Calculated properties

At the GGA-PBEsol level, FePtNiCu (I-4m2) shows a V/N of 12.2 A^3/atom. According to GGA-PBEsol, FePt6Cd (P4/mmm) (remark: doubtful) has a magnetocrystalline anisotropy energy E_MCA (positive favors an easy axis) of -0.005 meV atom⁻¹ and a magnetocrystalline anisotropy energy density (positive for an easy axis) of -0.049 MJ/m³. According to TM, SbSe (Imm2, #44) (ε_biax = -4.5% in the (010) plane) has a density of electronic states g(E) within roughly 0.2 eV on either side of the Fermi level of 0.110 states/eV per atom. At the r²SCAN+D3(BJ) level, C18H10Cl2N2O4 (P21/c, #14) shows a V/N of 10.0 A^3/atom. Experiment gives C18H10Cl2N2O4 (P21/c) a volume of 10.73 Å³/atom (300 K, diffraction). At the RPA@r²SCAN level, Nb4Ga3 (P6/mmm, #191) (remark: doubtful: it includes the strain energy of another functional's geometry) shows a formation energy from the elements of -0.30 eV per atom. At the r²SCAN level, Bi3Se3O (P63/m, #176) shows a V/N of 28.5 A^3/atom. According to GGA-PBEsol, Sr2RuFeSe6 (C2/m) (remark: not the ground state) has a net magnetization of 0.36 μB/atom. According to GGA-PBEsol, HoSH (P-6m2) (on the lattice of HoSeH) has an average nearest-neighbor distance ⟨dNN⟩ of 2.420 angstrom and an average distance from the S site to its 12 nearest neighbors of 2.902 angstrom. According to r²SCAN, NbCo2Fe (P4/mmm, #123) (remark: not the ground state; doubtful: it relaxed to a cell whose proportions differ from the given one's by over 8%) has a formation energy from the elements of -0.14 eV per atom. At the HSE06+D3 level, C3H3BrN2Se3 (P21/m, #11) shows a calculated minimum direct band gap of 2.293 eV. According to r²SCAN, Sn7Se5Te2 (R-3m) (+2.25% shear strain between [0001] and [1-100]) has an E_strained − E_unstrained of 2.102 meV atom⁻¹ and a shear stress component of 1.037 GPa. According to MACE-MPA-0 (machine-learned potential), HgIn4As4Te (R3m, #160) has a formation energy from the elements of -0.22 eV per atom. At the HSE level, MgHf2Pt4Zn (R-3m, #166) (-1.2% uniaxial deformation along [0001]) shows a calculated electronic band gap of 0.00 eV. At the PBEsol+DMFT level, WIr2Co (I4/mmm, #139) shows a maximum long-time d-shell magnetic moment in the paramagnetic phase of 0.648 Bohr magnetons, a largest unscreened (instantaneous) d-shell local moment of 1.570 Bohr magnetons and a quasiparticle mass renormalisation of 1.602. At the CAM-B3LYP level, Li2TlGaSe4 (Aem2, #39) (remark: doubtful: it includes the strain energy of another functional's geometry) shows an E − E(I-4 ordering) of 35.82 meV atom⁻¹. At the SevenNet-l3i5 (machine-learned potential) level, ZrTaSi3C5 (Cm, #8) shows an arithmetic mean of the Voigt and Reuss shear moduli of 46.54 GPa, a Young's modulus (Voigt–Reuss–Hill average) of 127.2 GPa, a Poisson's ratio (Hill) of 0.367, a polycrystalline longitudinal sound velocity of 6.261 km/s, a transverse acoustic velocity vT in polycrystalline form of 2.873 km/s and a Debye temperature from elastic wave velocities of 417.9 K. According to MACE-MPA-0 (machine-learned potential), DyCuOSe (P4/nmm) has a V/N of 16.6 A^3/atom. At the SevenNet-0 (machine-learned potential) level, Ti5Co4Ag (P4/mmm, #123) (remark: without LO-TO splitting) shows a highest phonon wavenumber at q = 0 (without LO–TO splitting) of 235 cm⁻¹. According to GGA-PBEsol, WRu2Zn (Fm-3m, #225) has an elastic stiffness c44 of 138.7 GPa, a Poisson's ratio (Hill) of 0.315, a polycrystalline longitudinal sound velocity of 5.739 km/s, a transverse acoustic velocity vT in polycrystalline form of 2.985 km/s and a Debye temperature from elastic wave velocities of 414.0 K. At the r²SCAN+rVV10 level, MgCN2 (magnesium carbodiimide) (R-3m, #166) (-3% uniaxial deformation along [0001]) shows a calculated minimum direct band gap of 5.000 eV. At the r²SCAN level, Pd20AgAu3 (I4/mmm) (+2.4% uniaxial strain along [110], other dimensions held) shows an average nearest-neighbor distance ⟨dNN⟩ of 2.767 angstrom, a shortest Ag–neighbor distance in the first coordination shell of 2.816 angstrom and a longest Ag bond length in the first coordination shell of 2.886 angstrom. According to HSE, Y7LuC3N (R3m) (at 4.5 GPa) has a calculated electronic band gap of 0.00 eV. At the LDA level, VC (P-6m2) shows a V/N of 8.9 A^3/atom. In experiments on VC (Fm-3m), the volume is 9.14 Å³/atom (diffraction). According to GGA-PBEsol, La6SbPO6 (Cm, #8) has a formation energy from the elements of -2.90 eV per atom. According to r²SCAN, PtAu5 (C2/m, #12) has a formation energy from the elements of 0.01 eV per atom. At the HSEsol level, Kr (krypton) (P63/mmc, #194) (at 4 GPa) shows a CBM effective mass of 0.37 m₀. Measurements on Kr (solid, Fm-3m) at ambient pressure find an electron mass of 0.5 m_e (from Wannier series of methyl iodide impurity, impurity absorption spectra). According to HSE, VCrPt6 (P4/mmm, #123) (ε_biax = +1.5% in the (001) plane) (remark: doubtful: the cells may be in different spin or electronic states, so their differences needn't come from the stated change) has a net magnetization of 0.49 μB/atom. According to r²SCAN+D3(BJ), C12H10Cl2HgN2O4 (P-1, #2) (ε_biax = -3% in the (001) plane) has a V/N of 10.6 A^3/atom. In experiments on unstrained C12H10Cl2HgN2O4 (P-1), the volume is 11.63 Å³/atom (298 K, diffraction). According to GGA-PBEsol, Mn2CoGa (P4/mmm, #123) has a V/N of 12.2 A^3/atom. At the vdW-DF3-opt1 level, TaNb2Co2Al7 (Cm, #8) (remark: doubtful: the average over energy may be far from the value at the Fermi level itself, and can even change the other way) shows a density of electronic states g(E) within roughly 0.4 eV on either side of the Fermi level of 0.658 states/eV per atom. According to PET-OMat-S (machine-learned potential), TaWMoCo5 (Amm2, #38) has a V/N of 12.6 A^3/atom. According to rSCAN, NbAsO5 (niobyl arsenate) (P4/nmm, #129) has a CBM effective mass of 1.43 m₀.